- ordered YNi₂SiAs₀.₅P₀.₅ (Amm2, orthorhombic): DFT (PBEsol) speed of sound (longitudinal, polycrystalline) 6.224 km s⁻¹, transverse wave speed cT in a polycrystalline solid 3.463 km s⁻¹, Debye temperature ΘD from the average sound velocity 470.9 K
- InGa₅Se₅S (Cm, monoclinic), P = 1 GPa: DFT-LDA calculated band gap Eg 0.67 eV
- NbW₃ (Immm, orthorhombic): r2SCAN+SOC mean atomic volume 16.3 Å^3/atom
- ordered Mg₀.₅Cd₀.₅S₀.₇₅Te₀.₂₅ (R3m, rhombohedral): AM05 mean atomic volume 26.8 Å^3/atom
- Tl2Ga2AlAs5 (I-4m2): HISS mean atomic volume 25.1 Å^3/atom
- ordered In₀.₈Ga₀.₂P₀.₂As₀.₈ (Imm2, orthorhombic): PET-OMat-S (machine-learned potential) modulus of rigidity (Hill average) 28.25 GPa, VRH Young's modulus 71.84 GPa, VRH Poisson's ratio 0.271, HV (empirical estimate) 4.266 GPa, speed of sound (longitudinal, polycrystalline) 4.185 km s⁻¹, transverse wave speed cT in a polycrystalline solid 2.344 km s⁻¹
- KNaS (P4/nmm): DFT-LDA E_form -1.15 eV atom⁻¹
- Fe₆SnPb₅ (Imm2, orthorhombic): DFT (PBEsol) total magnetic moment per atom 1.07 μB per atom
- HfW₄Se₁₀ (P3̄m1, trigonal): rVV10 electronic DOS in a window of about ±0.4 eV centered on the Fermi energy 0.495 states/eV per atom
- Sc6InN7 (Immm): r2SCAN meta-GGA mean atomic volume 11.6 Å^3/atom
- InYScAl (F4̄3m, cubic): DFT (PBEsol) lowest q = 0 optical phonon frequency ν_opt (minus sign if imaginary) 153.4 cm^-1
- Ca₂ThTe₂S₂ (Cmmm, orthorhombic): HLE17 conduction-band effective mass 2.88 m_0
- ZnAlPTe (R3m, rhombohedral): DFT-LDA harmonic average of the effective mass of holes over crystal directions 0.248 m_0
- Mg₂Pb₃S₃Se₂ (R3̄m, rhombohedral): HSE06 hybrid DFT mean atomic volume 24.0 Å^3/atom
- La₃Sn (I4/mmm, tetragonal): AM05 electronic DOS in a window of about ±0.2 eV centered on the Fermi energy 1.267 states/eV per atom, avg. Fermi velocity vF 3.713 10⁵ m/s
- Sr₄Cl₃FAt₄ (I4̄2m, tetragonal): r2SCAN+rVV10+SOC E_form -2.38 eV atom⁻¹
- SrS (R3m, rhombohedral): TM calculated lowest direct bandgap 2.980 eV [experimental value: SrS (NaCl type, Fm-3m): smallest direct gap = 4.83 eV (single crystal, 2 K, direct gap at X point)]
- ordered In₀.₂Al₀.₈N (I4̄, tetragonal): GW (G0W0@r2SCAN) calculated lowest direct bandgap 4.378 eV [experimental value: In0.2Al0.8N (alloy, P63mc): band gap = 4.24 eV (film, along c, 300 K, spectroscopic ellipsometry)]
- Pb₅CdSe₃Te₃ (P3m1, trigonal): r2SCAN meta-GGA E_form -0.57 eV atom⁻¹
- SnGeSeTe (Pmn21): r2SCAN+rVV10 E_form -0.24 eV atom⁻¹
- MgLaNi₂Bi₂ (P3̄m1, trigonal): DFT (PBEsol) K0 83 GPa
- Hf₂Mn₃Fe (R3̄m, rhombohedral), uniaxial strain ε = +2% along [0001]: HSE06 hybrid DFT calculated band gap Eg 0.00 eV
- TiMo2AlC2 (P63/mmc): LAK electronic DOS in a window of about ±0.4 eV centered on the Fermi energy 0.427 states/eV per atom
- TiMoCAs (P63mc): HSE12+SOC electronic DOS in a window of about ±0.2 eV centered on the Fermi energy 0.345 states/eV per atom
- NaIO₃ (R3m, rhombohedral): r2SCAN meta-GGA mean atomic volume 17.8 Å^3/atom [experimental value: NaIO3 (Pna21): volume = 14.94 Å³/atom (diffraction)]
- Nb₅Cr (Cmmm, orthorhombic): r2SCAN meta-GGA (remark: without LO-TO splitting) maximum zone-center phonon frequency (no LO-TO splitting) 244 cm^-1
- In4NP2As (Pm): r2SCAN meta-GGA mean atomic volume 23.4 Å^3/atom
- ordered Ta₀.₅Nb₀.₅Co₅ (C2/m, monoclinic): SCAN+rVV10 (remark: doubtful: it includes the strain energy of another functional's geometry) E_form -0.04 eV atom⁻¹
- Ti3VC2P2 (P3m1): HSE12 calculated band gap Eg 0.00 eV
- CaY2InS (P4/mmm): MS0 electronic DOS in a window of about ±0.2 eV centered on the Fermi energy 0.446 states/eV per atom
- NbPt₅ (P2/m, monoclinic): WC electronic DOS in a window of about ±0.4 eV centered on the Fermi energy 0.791 states/eV per atom
- ordered MoS₁.₅Te₀.₅ (Pm, monoclinic): optB88-vdW (remark: doubtful: it includes the strain energy of another functional's geometry) E_form -0.83 eV atom⁻¹